Simulation summary

At the DFT (r2SCAN) level, AuPd2InSn2 (P-3m1, #164) shows a density of states within about 0.2 eV of the Fermi level of 0.356 states/eV per atom, a Drude plasma energy (mean over directions) of 7.065 eV, a Drude plasma energy (in the basal plane) of 7.198 eV, a Drude plasma energy (along c) of 6.790 eV, a resistivity times mean free path, ρλ (mean over directions) of 9.996 10⁻¹⁶ Ω m² and a resistivity times mean free path, ρλ (in the basal plane) of 9.652 10⁻¹⁶ Ω m².
At the DFT (PBE) level, Ga2BAs3 (I-4m2, #119) shows a volume of 20 Å³ per atom.
At the PET-OMAD-S (machine-learned potential) level, δ-TiH2 (Fm-3m, #225) (at p = 6 GPa) shows a volume of 7 Å³ per atom. Experimentally, TiH2 (Fm-3m) at ambient pressure has a volume of 7.25 Å³/atom (diffraction).
At the HSE06@PBE level, rocksalt BaS (Fm-3m, #225) (under biaxial strain of +2% in the (001) plane, other dimensions fixed) shows a calculated band gap of 3.0 eV. As measured, unstrained BaS (rock salt, Fm-3m) has a band gap of 3.8 eV (indirect).
At the DFT (r2SCAN) level, TiGe3 (I4/mmm) (remark: without LO-TO splitting) shows a top optical phonon of 214 cm⁻¹.
According to DFT (PBEsol), vacancy-ordered double perovskite Cs2SnCl6 (Fm-3m, #225) (at p = 1.5 GPa) has a lattice constant a of 10.02 Å, a density of 3.942 g/cm³, a mean distance to the nearest neighbour of 2.687 Å, a shortest distance from Cl to its first shell of neighbours of 2.442 Å, a longest distance from Cl to its first shell of neighbours of 2.442 Å and a change in volume of -9.150 %. Experimentally, Cs2SnCl6 (Fm-3m) at ambient pressure has a = 10.355 Å (powder, diffraction).
According to DFT (PBEsol), YIn2Cu3O6 (C2/m, #12) has a shear modulus (Hill average) of 33.29 GPa, a Young's modulus (Hill average) of 91.98 GPa, a highest zone-centre vibration of the computed cell of 658.1 cm⁻¹, an energy of mixing from YCuO2 and InCuO2 in the R-3m structure of 22.56 meV/atom, a Poisson's ratio (Hill average) of 0.382 and a longitudinal speed of sound in a polycrystal of 5.426 km/s.
According to DFT (PBEsol), hcp Sn (remark: doubtful) has a mean Fermi velocity of 12.48 10⁵ m/s.